DFT results

fluorite cadmium fluoride [#225], external pressure of 9 GPa | PBE0@PBE | calculated minimum direct energy gap: 6.608 eV; vs experiment: CdF2 (Fm-3m) at ambient pressure: smallest direct gap 8.7 eV
TaWMoP3 [P3m1] | r²SCAN | lowest zone-centre optic mode frequency (negative when imaginary): 126.0 1/cm
ZnSiN2 [R-3m], +1.6% biaxial strain in the (0001) plane | PBE | electron effective mass: 0.43 m_0
face-centered tetragonal indium, biaxial ε∥ = +0.5%, (110) plane | PBEsol | electron-phonon interaction constant lambda: 0.937 | electronic mean free path at T = 300 K: 9.304 nm; vs experiment: unstrained In (I4/mmm): electron–phonon coupling constant 0.8
tetragonal TaNbN [#129] | PBEsol | C33: 428.1 GPa | C44: 94.31 GPa | unscreened plasma energy averaged over polarisation directions: 5.364 eV | in-plane Drude plasma frequency: 6.235 eV | ħω_p,c: 2.931 eV | orientation-averaged ρλ product: 9.151 10⁻¹⁶ Ω m²
antifluorite potassium telluride | PBEsol | density ρ: 2.573 g/cm3 | ⟨dNN⟩: 3.507 Å | cell length a: 8.100 Å | average nearest-neighbor distance at the 8-coordinate Te site: 3.507 Å; vs experiment: density 2.52 g/cm³ (fluorite, pycnometric), a = 8.168 Å (antifluorite)
hexagonal YSeH [#187], under uniaxial strain of +2.4% in the [11-20] direction, other dimensions fixed | GW (G₀W₀@PBE) | calculated minimum direct energy gap: 2.849 eV
rhombohedral ZnGeN2 (zinc germanium nitride) [#160] | PET-OMAD-S (machine-learned potential) | formation enthalpy: -0.2 eV per atom
β′-AgCd, uniaxial strain ∥ [111]: +2.4% | PET-OMAD-S (machine-learned potential) | strain energy per atom: 3.850 meV atom⁻¹ | uniaxial stress σ (positive in tension): 2.706 GPa
In4Sb3As [P-43m] | PBEsol | G_VRH: 20.30 GPa | Young's modulus (Voigt–Reuss–Hill average): 53.00 GPa | ω_max(Γ) of the simulation cell: 191.0 1/cm | formation energy referenced to the F-43m phases of InAs and InSb: 14.84 meV atom⁻¹ | Hill-averaged Poisson ratio: 0.305 | HV (empirical estimate): 3.066 GPa
rhombohedral InAlN2 [#160] | PBEsol | cell length a: 3.298 Å | unit-cell parameter c: 16.37 Å | density ρ: 5.485 g/cm3 | ⟨dNN⟩: 1.951 Å | minimum distance from Al to its nearest neighbors: 1.862 Å | longest Al bond length in the first coordination shell: 1.983 Å
Ru2RhPt [P4mm] | PBEsol | bulk modulus K: 316 GPa
white tin (tin), external pressure of 4 GPa | PW91 | average DOS within approximately ±0.2 eV of the Fermi level: 0.465 states/eV per atom | average Fermi velocity: 13.01 10⁵ m/s | unscreened plasma energy averaged over polarisation directions: 9.217 eV | in-plane Drude plasma frequency: 9.510 eV | ħω_p,c: 8.603 eV | orientation-averaged ρλ product: 8.293 10⁻¹⁶ Ω m²
cubic Cu2O (copper(I) oxide) [#224], ε_biax = +1.5% in the (001) plane, all other strains zero | LDA | strain energy per atom: 4.790 meV atom⁻¹ | avg. in-plane stress (+ = tension): 4.006 GPa
SnAs [I4mm] | PBE | ρ0λ within the basal plane: 9.500 10⁻¹⁶ Ω m² | ρλ product along [001]: 82.01 10⁻¹⁶ Ω m²
cristobalite-type boron phosphate [#82], external pressure of 3 GPa | PBE+D3(BJ) | average volume per atom: 10 Å3/atom; vs experiment: BPO4 (I-4) at ambient pressure: volume 10.38 Å³/atom (diffraction)
Al3AsSb2 [P3m1] | LAK | electron effective mass: 0.14 m_0
rhombohedral BaTiF6 (barium hexafluorotitanate) [#166] | PBEsol | average volume per atom: 14 Å3/atom
tetragonal SnGeO4 [#109] | PBEsol | G_VRH: 94.72 GPa | Young's modulus (Voigt–Reuss–Hill average): 245.4 GPa | ω_max(Γ) of the simulation cell: 797.4 1/cm | formation energy referenced to the P42/mnm phases of SnO2 and GeO2: 44.91 meV atom⁻¹ | Hill-averaged Poisson ratio: 0.296 | vL (polycrystal): 7.077 km/s
B2 LaCd | PBEsol | cell length a: 3.861 Å | density ρ: 7.252 g/cm3 | ⟨dNN⟩: 3.344 Å; vs experiment: a = 3.9 Å (B2 (CsCl type))
L21 TiPd2Al | PET-OMAD-S (machine-learned potential) | G_VRH: 39.21 GPa | Young's modulus (Voigt–Reuss–Hill average): 108.7 GPa | C11: 180.9 GPa | C12: 147.1 GPa | C44: 68.14 GPa | Hill-averaged Poisson ratio: 0.386
β-potassium bismuth sulfide | GW (G₀W₀@PBEsol) | calculated band gap: 2.2 eV; vs experiment: band gap 1.55 eV (powder, diffuse reflectance)
B2 ruthenium aluminide, biaxial ε∥ = -1.5%, (111) plane | r²SCAN | average DOS within approximately ±0.2 eV of the Fermi level: 0.735 states/eV per atom | average Fermi velocity: 5.912 10⁵ m/s | unscreened plasma energy averaged over polarisation directions: 8.181 eV | in-plane Drude plasma frequency: 8.250 eV | ħω_p,c: 8.040 eV | orientation-averaged ρλ product: 5.485 10⁻¹⁶ Ω m²
CsCl-type BeNi | PBEsol (remark: without LO-TO splitting) | highest optical phonon frequency at Γ: 501 1/cm
NaCl-type scandium antimonide, external pressure of 1.5 GPa | PET-OMAD-S (machine-learned potential) | bulk modulus K: 77 GPa; vs experiment: ScSb (Fm-3m): bulk modulus 58 GPa (powder, synchrotron X-ray diffraction under pressure)
tetragonal CaPd2Si2 [#139], in the CaPd2As2 lattice | LAK | average DOS within approximately ±0.2 eV of the Fermi level: 0.507 states/eV per atom
tetragonal TiZr2N3 [#139] | LDA | formation enthalpy: -2.1 eV per atom
WTaGe2Si2 [P4/mmm] | r²SCAN (remark: without LO-TO splitting) | highest optical phonon frequency at Γ: 408 1/cm
tetragonal TaTiMo [#107] | PBEsol | ρλ product along [001]: 11.33 10⁻¹⁶ Ω m²
TiMoGe [R3m] | PBE | average DOS within approximately ±0.2 eV of the Fermi level: 0.879 states/eV per atom | average Fermi velocity: 1.850 10⁵ m/s
argutite (germania), biaxial ε∥ = +1.5%, (100) plane | PBE0@PBE | calculated minimum direct energy gap: 3.881 eV; vs experiment: unstrained GeO2 (rutile, P42/mnm): band gap 4.68 eV (10 K, optical absorption)
gamma-TiAl [P4/mmm], +3% biaxial strain in the (001) plane | PBEsol | average DOS within approximately ±0.2 eV of the Fermi level: 0.929 states/eV per atom | average Fermi velocity: 3.645 10⁵ m/s | unscreened plasma energy averaged over polarisation directions: 4.766 eV | in-plane Drude plasma frequency: 4.949 eV | ħω_p,c: 4.378 eV | orientation-averaged ρλ product: 8.851 10⁻¹⁶ Ω m²